Simulation summary

[DFT-PBEsol] Li2MgZnH6 (lithium magnesium zinc hydride) (R3, #146), at 6 GPa: static εr = 12.7
[DFT-PBEsol] wurtzite CdTe (P63mc) (remark: doubtful): static εr = 11.6 [experimental value: CdTe (phase not stated): static permittivity = 10.6 (297 K, component 11, from infrared measurement)]
[DFT-PBEsol] AlGaS3 (Cc): static εr = 9.6
[DFT-r2SCAN] corundum-type indium sulphide (remark: doubtful): static εr = 18.8 [experimental value: In2S3 (β, I41/amd): static permittivity = 13.5 (300 K, n-type)]
[DFT-PBEsol] R-niobia, +1% uniaxial strain along [010]: static εr = 26.7 [experimental value: unstrained Nb2O5 (amorphous): static permittivity = 40]
[r2SCAN+D3(BJ)-ATM] Ca2CdO6Se (R-3, #148): static εr = 17.2
[DFT (LDA)] La2InGaO6 (lanthanum indium gallium oxide) (R-3, #148): static εr = 45.2
[DFT-PBEsol] AgCa2IO6 (R3, #146), +3% uniaxial strain along [1-100]: static εr = 9.6
[DFT-r2SCAN] Ba2CN2BrI (Cm): static εr = 8.5
[DFT-PBEsol] BrCl5LuNa3 (P1, #1): static εr = 6.8
[r2SCAN+D3(BJ)] cadmium hafnate (R-3, #148): static εr = 14.8
[DFT-PBEsol] B2PbSe4 (I422, #97): static εr = 30.2
[DFT-r2SCAN] Cs2Na2S3SeZr (P1, #1): static εr = 6.2
[DFT-PBEsol] scandium(III) oxide (C2/m, #12): static εr = 20.2 [experimental value: Sc2O3 (Ia-3): static permittivity = 14.5]
[DFT-PBEsol] F6H3K2Na (C2/m, #12): static εr = 4.9
[DFT-PBEsol] ordered GaP0.75As0.25 (P3m1, #156), -1% biaxial strain in the (11-20) plane (remark: doubtful): static εr = 12.7
[r2SCAN+D3(BJ)] Zn2PtO4 (Cmmm): static εr = 13.3
[DFT-PBEsol] magnesium thioindate (P-42m, #111): static εr = 9.0
[DFT-PBEsol] BaBiO2I (I4mm): static εr = 23.8
[DFT-r2SCAN] LuInO3 (lutetium indium oxide) (P21/m, #11), on the lattice of LuYO3: static εr = 12.7
[DFT-PBEsol] K2PtS2 (potassium platinum sulfide) (Immm, #71), +1% biaxial strain in the (010) plane: static εr = 9.8
[DFT-r2SCAN] strontium tin oxide (Cmcm, #63): static εr = 11.8 [experimental value: SrSnO3 (Pnma): static permittivity = 12 (ceramic)]
[DFT-PBEsol] Ge2MgO6Zn (C2/c, #15): static εr = 10.3
[DFT-PBEsol] magnesium fluorotitanate (Fm-3m, #225): static εr = 6.2
[DFT-PBEsol] LiVF6 (lithium vanadium fluoride) (C2/m, #12), -2.4% uniaxial strain along [001]: static εr = 8.0
[DFT-r2SCAN] NaRhS2 (sodium rhodium sulfide) (P-3m1, #164), +2% uniaxial strain along [11-20]: static εr = 12.1
[DFT-PBEsol] Sr2AgAuO4 (strontium silver gold oxide) (C2/m, #12): static εr = 15.1
[DFT-PBEsol] CaMg2Se3 (calcium magnesium selenide) (Immm, #71): static εr = 18.4
[DFT-r2SCAN] cristobalite-type germanium oxide (P41212, #92), -1.5% biaxial strain in the (100) plane: static εr = 5.4 [experimental value: unstrained GeO2 (P42/mnm): static permittivity = 14.5 (single crystal, in the basal plane, infrared reflectance)]
[DFT-PBEsol] Cu2GaBS4 (I-4): static εr = 10.4
[DFT-PBEsol] Li-Nb-Rh-Tl compound LiNbRhTl (F-43m, #216) (remark: doubtful): static εr = 40.9
[DFT-PBEsol] Ca3CdO4 (calcium cadmium oxide) (Pmmm, #47), -1% biaxial strain in the (001) plane: static εr = 15.8